[HSE06] InLiO6Sn2 (Pmm2), (001) biaxial strain, ε = -1.5%: computed band gap = 2.51 eV
[PW91] Mo3Sb7 (Im-3m), at 3 GPa (remark: doubtful): density of states within about 0.4 eV of the Fermi level = 0.720 states/eV per atom
[PET-OMAD-S (machine-learned potential)] AlAs3GaIn (Imm2) (remark: without LO-TO splitting): highest zone-center phonon = 352 cm-1
[PBE] Cl3Mn2N3Sc2 (P-6m2): formation energy = -0.83 eV/atom
[GW (G₀W₀@PBE)] ordered MgSe0.75S0.25 (Pm-3m): computed smallest direct gap = 2.974 eV
[SCAN] AlTi (Pmmm), Pmmm-ordered: density of states within about 0.4 eV of the Fermi level = 0.908 states/eV per atom
[LDA] wurtzite GaP: volume = 19.6 Å³/atom [measured: GaP (F-43m): volume 20.24 Å³/atom (diffraction)]
[PBE] YLuSi2O7 (C2) (remark: doubtful: it includes the strain energy of another functional's geometry): formation energy = -3.23 eV/atom
[GFN1-xTB (tight binding)] WSSe, sheet: mean in-plane Young's modulus of the sheet = 110.5 N/m
[optB88-vdW] GeMoSi5W2 (Cm), ε_[001] = -1.5%, uniaxial: density of states within about 0.2 eV of the Fermi level = 0.129 states/eV per atom, energy relative to the unstrained cell = 3.529 meV/atom, uniaxial stress, positive in tension = -5.202 GPa
[r2SCAN+rVV10] AgGeMnPt (F-43m) (remark: doubtful: it includes the strain energy of another functional's geometry): formation energy = -0.19 eV/atom
[SevenNet-0 (machine-learned potential)] Al2As3Ga (P3m1): volume = 23.6 Å³/atom
[WC] Ge3SiO8 (Immm) (remark: doubtful: it includes the strain energy of another functional's geometry): energy relative to the Cmmm order = 4.264 meV/atom
[PBEsol] Bi3Pt2 (P63/mmc): lowest optical phonon at the zone centre (negative if imaginary) = 27.16 cm⁻¹
[PBE] ordered Hf0.5Zr0.5O2 (Pc), (001) biaxial strain, ε = -1%: volume = 11.4 Å³/atom
[optB88-vdW] PbSe, freestanding sheet: lowest optical phonon at the zone centre (negative if imaginary) = 128.4 cm⁻¹